Calculated properties

Within PBEsol, RhNiAs (F-43m) is found to have a calculated energy band gap of 0.00 eV. trigonal Ge6SSeTe4 (P3m1, #156) (under biaxial strain of -2% in the (0001) plane) was studied in HSE06, where its calculated energy band gap equals 0.29 eV. rhombohedral BaTiO3 (R3m) (+1% uniaxial strain along [11-20]) was studied in r2SCAN, where its calculated energy band gap equals 2.60 eV. Experiment gives BaTiO3 (P4mm) a band gap of 3.3 eV (n-type). Within HSE06, KLiTa<sub>2</sub>O<sub>6</sub> (Fm-3m, #225) is found to have a calculated energy band gap of 3.69 eV. Within r2SCANh, ordered In<sub>0.4</sub>Ga<sub>0.6</sub>N (I-4m2, #119) is found to have a calculated energy band gap of 1.48 eV. Experimentally, In0.4Ga0.6N (alloy, P63mc) has a band gap of 2.05 eV (film, optical transmission). Within HSE06, PdPt<sub>5</sub> (C2/m, #12) is found to have a calculated energy band gap of 0.00 eV. ordered In<sub>0.75</sub>Al<sub>0.25</sub>P (I-42m, #121) was studied in B3LYP, where its calculated energy band gap equals 2.38 eV. Experiment gives In0.75Al0.25P (alloy, P63mc) a band gap of 2.05 eV (nanostructure, 300 K, cathodoluminescence). PbZnS2 (Pmn21) (at 4 GPa) was studied in rVV10, where its calculated energy band gap equals 0.70 eV. Within PBEsol, Ti2AlN (P63/mmc) (+1% uniaxial strain along [1-100]) is found to have a calculated energy band gap of 0.00 eV. In experiments on unstrained Ti2AlN (MAX phase, P63/mmc), the band gap is 0 eV (a metal, no gap). Hf2TaSn (Cmcm) was studied in rev-vdW-DF2, where its calculated energy band gap equals 0.00 eV. skippenite (Bi<sub>2</sub>Se<sub>2</sub>Te) (R-3m, #166) was studied in rVV10, where its calculated energy band gap equals 0.45 eV. As measured, Bi2Se2Te (alloy, R-3m) has a band gap of 0.25 eV (ARPES at 10-80 K). Cs<sub>3</sub>K<sub>2</sub>AuSb<sub>2</sub> (R-3m, #166) was studied in RS-DDH, where its calculated energy band gap equals 1.84 eV. Within HSE06+D3(BJ), montroydite (HgO) (Pnma, #62) is found to have a calculated energy band gap of 2.24 eV. Experiment gives it a band gap of 2.15 eV (300 K). Zn<sub>2</sub>InPN<sub>4</sub> (Pmn2<sub>1</sub>, #31) was studied in HSE06, where its calculated energy band gap equals 2.85 eV. GaAl<sub>3</sub>PSb<sub>3</sub> (Pm, #6) was studied in HSE06, where its calculated energy band gap equals 1.20 eV. Within vdW-DF, LiYAuAl (F-43m) (remark: doubtful: the gap is so narrow that the bands may be crossed or inverted) is found to have a calculated energy band gap of 0.11 eV.